Q: What does PBEsol give for ordered Mg<sub>0.75</sub>Zn<sub>0.25</sub>Te (space group Cmmm, No. 65)?
A: The heat of formation is -0.6 eV/atom.

Task: estimate the PBE result for ScZnAlO<sub>4</sub> (space group R3m, No. 160).
Answer: heat of formation -2.8 eV/atom

Q: What does PET-OMat-S (machine-learned potential) give for HfV<sub>3</sub> (space group P4/mmm, No. 123)?
A: The heat of formation is 0.1 eV/atom.

Q: What does SevenNet-l3i5 (machine-learned potential) give for Pb<sub>2</sub>GeSiO<sub>8</sub> (space group Pmmm, No. 47)?
A: The heat of formation is -1.3 eV/atom.

Q: What does vdW-DF-C09 give for MoWS2Se2 (space group P3m1) (remark: doubtful: it includes the strain energy of another functional's geometry)?
A: The heat of formation is -0.9 eV/atom.

Task: estimate the optB88-vdW result for MgB (space group P6<sub>3</sub>/mmc, No. 194).
Answer: heat of formation 0.2 eV/atom

Q: What does vdW-DF-cx give for KLaNbRuO6 (space group F-43m) (remark: doubtful: it includes the strain energy of another functional's geometry)?
A: The heat of formation is -2.6 eV/atom.

Task: estimate the SCAN result for β-Si<sub>3</sub>N<sub>4</sub> (space group P6<sub>3</sub>/m, No. 176) (relaxed from P63) (remark: doubtful: it includes the strain energy of another functional's geometry).
Answer: heat of formation -1.3 eV/atom
In the lab, it shows a formation enthalpy of -828 kJ/mol (powder, 298.15 K, fluorine combustion calorimetry).

Q: What does r²SCAN+D3(BJ) give for ScHO2 (space group P63/mmc)?
A: The heat of formation is -2.8 eV/atom.
Measurements on ScHO2 (orthorhombic) find a formation enthalpy of -1093.3 kJ/mol (298 K).

Q: What does LDA give for TaGeC<sub>2</sub> (space group P6<sub>3</sub>mc, No. 186)?
A: The heat of formation is 0.4 eV/atom.

Task: estimate the r2SCAN result for AuInTe<sub>2</sub> (space group R3m, No. 160) (remark: doubtful: it includes the strain energy of another functional's geometry).
Answer: heat of formation -0.3 eV/atom

Task: estimate the PBE result for HfVSe<sub>4</sub> (space group P2<sub>1</sub>/c, No. 14) (remark: doubtful: it includes the strain energy of another functional's geometry).
Answer: heat of formation -0.8 eV/atom

Q: What does LDA give for CaSnZnO<sub>3</sub> (space group P4mm, No. 99)?
A: The heat of formation is -2.1 eV/atom.

Q: What does PBEsol give for CoHfF<sub>6</sub> (space group Fm-3m, No. 225)?
A: The heat of formation is -2.9 eV/atom.

Q: What does PBEsol give for AgIn<sub>3</sub> (space group I4/mmm, No. 139)?
A: The heat of formation is 0.0 eV/atom.

Task: estimate the PBEsol result for ordered AlAs<sub>0.875</sub>Sb<sub>0.125</sub> (space group Pm, No. 6).
Answer: heat of formation -0.4 eV/atom

Q: What does PW91 give for ferroelectric orthorhombic HfO<sub>2</sub> (remark: doubtful: it includes the strain energy of another functional's geometry)?
A: The heat of formation is -3.5 eV/atom.
In experiments on HfO2 (phase not stated), the formation enthalpy is -1114 kJ/mol (298 K).

Q: What does PET-OMat-S (machine-learned potential) give for Sc<sub>2</sub>GaYN<sub>4</sub> (space group Imm2, No. 44)?
A: The heat of formation is -1.3 eV/atom.

Task: estimate the PBEsol result for In<sub>2</sub>Al<sub>2</sub>NAs<sub>3</sub> (space group R3m, No. 160).
Answer: heat of formation -0.2 eV/atom

Q: What does PBE give for ZnGePAs (space group I212121)?
A: The heat of formation is -0.2 eV/atom.

Task: estimate the r2SCAN result for Y<sub>3</sub>CCl<sub>5</sub> (space group P-62m, No. 189).
Answer: heat of formation -1.4 eV/atom

Q: What does PET-OMat-S (machine-learned potential) give for YScAlN<sub>3</sub> (space group P3m1, No. 156)?
A: The heat of formation is -1.5 eV/atom.

Q: What does PBE give for ordered Ge<sub>0.5</sub>Sn<sub>0.5</sub>O<sub>2</sub> (space group F-43m, No. 216)?
A: The heat of formation is -1.3 eV/atom.

Task: estimate the PET-OMat-S (machine-learned potential) result for ordered PtGe<sub>0.25</sub>Si<sub>0.75</sub> (space group Pm, No. 6).
Answer: heat of formation -0.6 eV/atom

Q: What does PBE+U give for Ni<sub>3</sub>SiO<sub>5</sub> (space group P4/nmm, No. 129)?
A: The heat of formation is -1.9 eV/atom.

Q: What does PET-OMat-S (machine-learned potential) give for Zr<sub>3</sub>Ge<sub>2</sub>SiN<sub>8</sub> (space group Pm, No. 6)?
A: The heat of formation is -0.9 eV/atom.

Task: estimate the LDA result for Cs2BaPbBr6 (space group P4/mmm) (remark: doubtful: it includes the strain energy of another functional's geometry).
Answer: heat of formation -1.8 eV/atom

Q: What does LDA give for GaAlB<sub>2</sub>N<sub>4</sub> (space group Cm, No. 8) (remark: doubtful: it includes the strain energy of another functional's geometry)?
A: The heat of formation is -1.0 eV/atom.

Q: What does PBE give for MgLi<sub>2</sub>SiS<sub>4</sub> (space group Pmn2<sub>1</sub>, No. 31)?
A: The heat of formation is -1.2 eV/atom.

Task: estimate the PBE result for TiAl3O6 (space group R3) (remark: doubtful: it includes the strain energy of another functional's geometry).
Answer: heat of formation -2.9 eV/atom

Q: What does PET-OMAD-S (machine-learned potential) give for In<sub>2</sub>CTe (space group R-3m, No. 166)?
A: The heat of formation is 0.6 eV/atom.

Task: estimate the MACE-MPA-0 (machine-learned potential) result for Ge<sub>3</sub>ZrSn<sub>2</sub>O<sub>9</sub> (space group Cmmm, No. 65).
Answer: heat of formation -1.6 eV/atom